DFT results

According to PBEsol, the (10-10) face of wurtzite magnesium telluride (thickness t = 11.9 Å) has an electron affinity of 3.4 eV. At the LDA level, the (100) face of In5As4Sb (I-4m2, tetragonal) (thickness t = 8.8 Å) shows an ionization potential of 4.9 eV. At the PBEsol level, the (100) face of rutile tin(IV) oxide (thickness t = 11.9 Å) shows an electron affinity of 6.6 eV. Experimentally, SnO2 (P42/mnm) has an electron affinity of 4.8 eV. According to AM05, the (110) face of chalcopyrite silver selenogallate (thickness t = 6.4 Å) (remark: doubtful: it includes the strain energy of another functional's geometry) has a surface energy of 0.3 J/m². At the TPSS level, a neutral O vacancy (next to 2 Hf and 2 Ti) in HfTiO4 (Pc) (24-atom cell, from the pure elements) (remark: doubtful: it includes the strain energy of another functional's geometry) shows a formation energy of 5.5 eV. At the PW91 level, the (001) surface of YIn2N3 (Immm) (19.9 Å film) shows a calculated band gap of 0.0 eV. At the PBE level, the (110) face of CsCl-type RuZr (thickness t = 6.9 Å) (remark: doubtful: it includes the strain energy of another functional's geometry) shows a surface energy of 2.1 J/m². At the PBEsol level, the (010) face of calcium dicarbide-II (C2/c, monoclinic) (thickness t = 4.1 Å) shows an ionization potential of 5.9 eV. According to PBE, the yttrium indium nitride YInN2 (P3m1, trigonal) (remark: doubtful: it includes the strain energy of another functional's geometry) has a formation energy of -0.7 eV per atom. According to LAK, a neutral S interstitial in WMoS2Se2 (P-6m2) (24-atom cell) has a calculated widest gap near the Fermi level of 0.514 eV and a calculated gap between filled and empty levels of 0.514 eV. Measurements on WMoS2Se2 (alloy, P63/mmc) find an optical gap of 1.74 eV (nanostructure, UV-Vis absorbance). At the PET-OMat-S (machine-learned potential) level, the sodium potassium chloride NaKCl2 (R-3m, rhombohedral) shows a formation energy of -2.0 eV per atom. At the PBEsol level, the (110) face of LiAsSe2 (C2/m, monoclinic) (thickness t = 10.9 Å) shows an electron affinity of 4.6 eV. At the vdW-DF-cx level, the zinc cadmium telluride ZnCdTe2 (P-4m2, tetragonal) shows a volume of 32 Å³ per atom. According to LDA, a neutral indium antisite on the gold site (InAu) (next to 3 Ag, 6 Au and 2 In) in Au3AgIn intermetallic (P3m1, trigonal) (vs. pure elements, 30 atoms/cell) has a formation energy of -0.1 eV. According to HSE03, the (110) face of GaAs (gallium monoarsenide) (thickness t = 8.0 Å) has an ionization potential of 5.3 eV. As measured, the (110) surface of GaAs (F-43m) has an ionisation energy of 5.5 eV (zinc blende, single crystal, (110) face, cleaved in UHV). According to HSE06@PBE, the (010) face of tin silicide SnSi5 (Imm2, orthorhombic) (film thickness: 11.9 Å, termination: H) has an ionization potential of 4.6 eV.